[PBE+D3(BJ)] SnMgO2 [Cm]: theoretical density = 4.274 g cm⁻³, average nearest-neighbour interatomic distance = 2.055 angstrom, cell parameter a = 14.25 angstrom, b-axis lattice constant = 5.438 angstrom, c-axis lattice parameter = 5.339 angstrom, ∠(a, c) of the conventional cell = 99.46 °
[PBE] GaSn2 [Fm-3m] (remark: doubtful): electronic density of states near the Fermi level (within about 0.2 eV) = 0.633 states/eV per atom, mean Fermi velocity ⟨v_F⟩ = 9.712 10⁵ m/s
[SevenNet-l3i5 (machine-learned potential)] CuZnTe2 [Pmc21]: volume = 27.4 A^3/atom
[PBE] gold dioxide [P4_2/mnm] (remark: doubtful: it includes the strain energy of another functional's geometry): relative energy E_rel (reference: Fd-3m structure) = -143.0 meV atom⁻¹
[r2SCAN+D3(BJ)] arsenic trichloride [P2_12_12_1], uniaxial strain ε = -2% along [001]: calculated band-gap energy = 4.13 eV
[WC] beta-magnesium silicide: compression modulus = 56 GPa [experiment: bulk modulus = 57 GPa]
[PBE] RuRhNiAl3 [P4mm]: electronic density of states near the Fermi level (within about 0.2 eV) = 0.281 states/eV per atom
[LDA] CSi7 [Amm2], (100) plane strained biaxially by -1.2%: electronic density of states near the Fermi level (within about 0.2 eV) = 0.090 states/eV per atom, energy relative to the unstrained structure = 3.686 meV atom⁻¹, mean in-plane stress σ_∥ (positive = tensile) = -2.884 GPa
[PBEsol] HfWN2 [P-6m2], uniaxial strain ε = +1.2% along [0001]: electronic density of states near the Fermi level (within about 0.2 eV) = 0.152 states/eV per atom, mean Fermi velocity ⟨v_F⟩ = 2.806 10⁵ m/s, energy relative to the unstrained structure = 2.494 meV atom⁻¹, uniaxial stress σ (positive in tension) = 6.661 GPa
[LDA (VWN)] CsCl-type MnPd, uniaxial strain ε = -1% along [001]: maximum local spin moment = 3.694 μB [experiment: unstrained MnPd (P4/mmm): ordered moment = 4.4 μB (for Mn, neutron diffraction)]
[PET-OMat-S (machine-learned potential)] Ga4Sb3P [P-43m], (001) plane strained biaxially by -0.5%: volume = 27.4 A^3/atom
[r2SCAN+rVV10] copper(II) fluoride [Pbca], uniaxial strain ε = +0.5% along [100]: volume = 10.7 A^3/atom [experiment: unstrained CuF2 (P21/c): volume = 11.45 Å³/atom (diffraction)]